Computed values

r²SCAN-L predicts that TaCuGa2 (space group P4/mmm) has a volume per atom of 14.7 A^3/atom.
GGA-PBEsol predicts that BaBiSbO6 (space group P312) has a volume per atom of 16.5 A^3/atom.
r²SCAN+D3(BJ)-ATM gives ordered AgIn0.5Ga0.5Se2 (space group I-42m) a volume per atom of 26.0 A^3/atom.
DFT-LDA predicts that TaCu (space group P-6m2) has a volume per atom of 14.6 A^3/atom.
GGA-PBEsol gives MgBe2SeS2 (space group Cc) (+2.4% uniaxial strain along [001]) a volume per atom of 17.8 A^3/atom.
BEEF-vdW predicts that PdIn2 (space group Fm-3m) has a volume per atom of 23.4 A^3/atom.
PET-MAD-S 1.6 (machine-learned potential) gives GeTi3C3Sn (space group Amm2) a volume per atom of 16.2 A^3/atom.
r²SCAN+SOC predicts that Sc3Sb2Se (space group Immm) has a volume per atom of 23.8 A^3/atom.
GGA-PBEsol gives Ca2Ni3As (space group R-3m) a volume per atom of 15.4 A^3/atom.
In the lab, unstrained InTaO4 (P2/c) shows a volume of 11.98 Å³/atom (diffraction). r2SCAN meta-GGA predicts that wolframite InTaO4 (space group P2/c) (-1% biaxial strain in the (001) plane) has a volume per atom of 12.0 A^3/atom.
In experiments on KTaO3 (Pm-3m), the volume is 12.69 Å³/atom (298 K, diffraction). r2SCAN meta-GGA predicts that KTaO3 (space group Pm-3m) (started as P4mm) (remark: doubtful: the cell's symmetry or starting geometry may have kept it from a lower structure) has a volume per atom of 12.7 A^3/atom.
r2SCAN meta-GGA predicts that Al3AsSb2 (space group P63mc) has a volume per atom of 27.2 A^3/atom.
MACE-MPA-0 (machine-learned potential) gives V2Cr3 (space group I4/mmm) (+1% biaxial strain in the (110) plane) a volume per atom of 12.5 A^3/atom.
DFT-LDA predicts that YCu4Zn2 (space group I4/mmm) has a volume per atom of 13.8 A^3/atom.
PET-OMAD-S (machine-learned potential) predicts that Ti4TaV3Mn2 (space group Amm2) (+3% uniaxial strain along [100]) has a volume per atom of 14.1 A^3/atom.
As measured, NaErO2 (C2/c) has a volume of 13.45 Å³/atom (diffraction). LDA+U gives NaErO2 (space group I41/amd) a volume per atom of 12.6 A^3/atom.